Computed values

With r2SCAN, we obtain for YSi3O (space group P-3m1, No. 164) a computed band gap of 0.81 eV.
Calculations on Ti6CuAg2 (space group I4/mmm, No. 139) with r2SCAN yield a density of 6.35 g/cm³, an energy above competing phases of 0 meV/atom, a cohesive energy of 4.25 eV/atom and a states at Fermi level of 0.53 per eV per atom.
With Meep, on r2SCAN, we obtain for Sc3MgRu4 (space group Im-3m, No. 229) a wire grid's extinction ratio at 365 nm of 38.4 dB and a wire grid's transmittance at 365 nm of 63 %.
Calculations on La14Ti12O45 (space group P-3, No. 147) with r2SCANh yield a volume of 12.3 Å³/atom.
Calculations on HgZn2Te3 (space group Cmc21) with a photodiode's simulation (drift-diffusion, with HSE06's gap and AMSET on r2SCAN's bands) yield a photodiode bandwidth of 16.47 GHz, a bandwidth-efficiency product of 16.47 GHz, a saturation current density of 1473.2 A/cm² and a quantum efficiency at 670 nm of 100 %.
Calculations on Mg2SnGeN4 (space group I-4) with r2SCAN yield a computed band gap of 2.23 eV.
Calculations on Ag2NOF7 (space group P21, No. 4) with r2SCAN+rVV10 yield a density of 4.34 g/cm³, an energy above competing phases of 6 meV/atom and a cohesive energy of 2.85 eV/atom.
Calculations on Li2TaNbO6 (space group R3, No. 146) with r2SCAN with independent particles and HSE06's gap, at long wavelengths yield a long-wave birefringence by independent particles of 0.055 and a long-wave refractive index by independent particles of 2.12.
Calculations on CsNi2Ge2 (space group I4/mmm, No. 139) with r2SCAN yield a bulk modulus of 33 GPa.
With HSE06, we obtain for Li2O2 (dilithium peroxide) (space group P-6m2, No. 187) a computed least direct gap of 4.47 eV. Experimentally, Li2O2 (P63/mmc) has an optical gap of 3.0 eV (powder, 295 K, UV/Vis diffuse reflectance).
With r2SCAN, we obtain for the (110) RhPdAl2 surface (space group Fm-3m, No. 225) a work function of 4.87 eV.
With r2SCANh, we obtain for Ca2Hg2Ti3GeO12 (space group P21/c, No. 14) a formation energy of -2.56 eV/atom.
With the Bethe-Salpeter equation (on r2SCAN's bands), we obtain for Ca3Zr2O7 (space group Cmcm) a binding energy of the lowest singlet exciton by the Bethe-Salpeter equation of 0.472 eV, a height of the lowest singlet exciton above the lowest triplet of 19.9 meV, a separation of the lowest singlet from the first that isn't dark of 0.000 meV and a height of the first bright exciton above the lowest singlet of 250 meV.
With r2SCAN, we obtain for AlAsO4 (space group P-1) a formation energy of -2.14 eV/atom. As measured, AlAsO4 (P3121) has a formation enthalpy of -1431.1 kJ/mol, or -2.4721 eV/atom (298.15 K).
With r2SCAN+rVV10, we obtain for the (110) Sb2TeSe2 surface (space group Pnma, No. 62) a surface energy of 0.22 J/m2.
Calculations on the (10-1) Ru2Te3Se surface (space group P21, No. 4) with r2SCAN yield a surface energy of 1.13 J/m2.
Calculations on Au3Ge2Si3P6 (space group I-43m, No. 217) with r2SCAN yield a bulk modulus of 93 GPa.
Calculations on La4ScGaAl2O12 (space group R-3, No. 148) with HSE06 yield a computed band gap with spin-orbit coupling of 5.90 eV.
Calculations on Pb6ZrO8 (space group I4/mmm, No. 139) with r2SCAN yield a density of 8.47 g/cm³, an energy above competing phases of 66 meV/atom and a cohesive energy of 4.70 eV/atom.
With r2SCAN, we obtain for a (100) slab of CaGa2O4 (monocalcium gallate) (space group Fd-3m, No. 227) a surface energy of 0.72 J/m2.
Calculations on stannite copper cadmium tin selenide with r2SCAN+rVV10 yield a net magnetic moment of 0.00 μB/atom.
With Boltzmann equation in r2SCAN+rVV10, we obtain for P2S3 (diphosphorus trisulfide) (space group P21/c, No. 14) (temperature: 300) a mean width of the phonons, as a share of their frequency, in r2SCAN with dispersion forces at 300 K of 1.2 % and a share of the lattice thermal conductivity that is tunnelling between modes at 300 K by the Boltzmann equation in r2SCAN of 8.00 %.
Calculations on CaScO2 (space group Fd-3m) with r2SCAN yield a shear modulus of 104 GPa and a Young's modulus of 255 GPa.
With r2SCAN+rVV10, we obtain for WMoS4 (space group P-6m2) a computed band gap of 0.97 eV. Measurements on WMoS4 (alloy, P63/mmc) find a band gap of 1.4 eV (photoluminescence at ambient conditions).
Calculations on K2BaS2 (space group P-3m1, No. 164) with HSE06 yield a computed band gap of 3.66 eV.
Calculations on ZnPt3O4 (space group P2/m, No. 10) with r2SCAN yield a formation energy of -0.73 eV/atom.
With HSE06, we obtain for HfTi2O6 (space group P42/mnm, No. 136) an electronic permittivity of 5.30, a lowest optical vibration at Γ of -67 cm⁻¹ and a highest vibration at Γ, with the longitudinal shift of 823 cm⁻¹.
With HSE06, we obtain for Li2PdC6 (space group R-3m, No. 166) (remark: without LO-TO splitting) a highest zone-center phonon frequency of 2142 cm-1.
With PBEsol, we obtain for MnCoP8 (space group C2/c, No. 15) a formation energy of -0.44 eV/atom.
Calculations on GdYH2O2 (space group Pmc21, No. 26) with r2SCAN yield a bulk modulus of 121 GPa.
Calculations on Ca4Tm2Pb2CO (space group P4/mmm, No. 123) with revTPSS (remark: 4f moments left out) yield a net magnetic moment of 0.00 μB/atom.
Calculations on Sc2GeSe4 (space group R-3m, No. 166) with r2SCAN+D4 yield a bulk modulus of 36 GPa.